| Crystal | Space group | Case | Theory | Remark | Result | lab value |
|---|---|---|---|---|---|---|
| LaYMn4Si4 | P4/mmm | - | r2SCAN | doubtful: the run may have ended in a false, metastable or unconverged electronic or spin state | near-Fermi-level density of states (DOS, window half-width ≈ 0.4 eV) 0.571 states/eV per atom; spin polarization ratio near the Fermi energy -30.03 %; maximum local spin moment 2.471 μB | - |
| AcHO2 | P21/m, monoclinic | (100) surface plane, 4.3 Å film | LDA | - | conduction band minimum below the vacuum level 1.86 eV | - |
| Y4PoTe3 | Pm-3m, cubic | - | PBEsol | - | formation energy from the elements -1.27 eV atom⁻¹ | - |
| Y5ScN6 (yttrium scandium nitride) | C2/m, monoclinic | P_N (site 2 of 2), 1 in 24 | HSE06 | - | substitution energy E_sub 2.11 eV | - |
| Pb4SnSTe4 | Cm | - | PBEsol | - | Hill-averaged shear modulus GH 27.17 GPa; modulus of elasticity (Hill average) 68.41 GPa; νH 0.259; polycrystalline longitudinal elastic wave velocity vl 3.247 km/s; S-wave velocity of the polycrystalline material 1.852 km/s | - |
| ordered Ga0.875Al0.125P | Pm, monoclinic | neutral v_Ga (site 3 of 5), 32-atom cell, from the pure elements | r2SCAN | - | E_f 4.80 eV | - |
| Hf3WPd4Si4 | Pm | - | HSE12 | - | near-Fermi-level density of states (DOS, window half-width ≈ 0.4 eV) 0.285 states/eV per atom | - |
| Na3POS3 | Cmc21 | neutral O interstitial, 32-atom cell | HSE06 | - | calculated widest gap in the density of states around EF 4.173 eV; calculated highest occupied to lowest unoccupied eigenvalue gap 4.173 eV | - |
| SrAuBi | F-43m | neutral Bi-on-Au antisite, 24-atom cell | HSE06 | - | near-Fermi-level density of states (DOS, window half-width ≈ 0.4 eV) 0.247 states/eV per atom | - |
| RbNaS (rubidium sodium sulfide) | P4/nmm, tetragonal | - | HSE06 | - | cell length a 4.704 Å; cell length c 7.588 Å; crystal density 2.780 g/cm³; average nearest-neighbor distance ⟨dNN⟩ 3.005 Å; minimum distance between any two atoms 2.823 Å | a = 4.696, c = 7.559 Å (diffraction) |
| Al16P10SiAs5 | P1 | middle pair | PBEsol | doubtful | pairwise interaction energy ΔE_int (positive = repulsive) -0.121 eV | - |
| ordered Pd5Zn0.75Cd0.25 | I4/mmm, tetragonal | - | r2SCAN | - | near-Fermi-level density of states (DOS, window half-width ≈ 0.4 eV) 1.158 states/eV per atom; alloy formation enthalpy from the P4/mmm parent compounds Pd5Zn and Pd5Cd 12.95 meV/atom | - |
| Ta-Ru-Co-Al compound TaRu3Co2Al4 | Amm2, orthorhombic | (010) surface plane, 4.2 Å film | HSE06 | - | magnetic moment per atom 0.36 μB per atom | - |
| Sr-Mg-Al compound Sr3Mg2Al4 | C2/m, monoclinic | (010) surface plane, 9.6 Å film | vdW-DF3-opt1 | - | near-Fermi-level density of states (DOS, window half-width ≈ 0.2 eV) 0.629 states/eV per atom | - |
| Ti2Nb4Ni9 | Cm | - | PBEsol | - | average volume per atom 12.9 Å³/atom | - |
| Nb-Mo-Ru compound Nb3MoRu | Cmcm, orthorhombic | (001) surface plane, 9.0 Å film | PBEsol | - | surface energy 2.75 J/m^2 | - |